RPBE predicts that Ni3Si in #221 has a volume of 11.0 Å³ per atom.
PET-OMat (a learned potential that was trained on PBE), at its own relaxed structure and not DFT's gives CuSO4 in Pnma a volume of 11.9 Å³ per atom. Measurements on it find a volume of 11.30 Å³/atom (diffraction).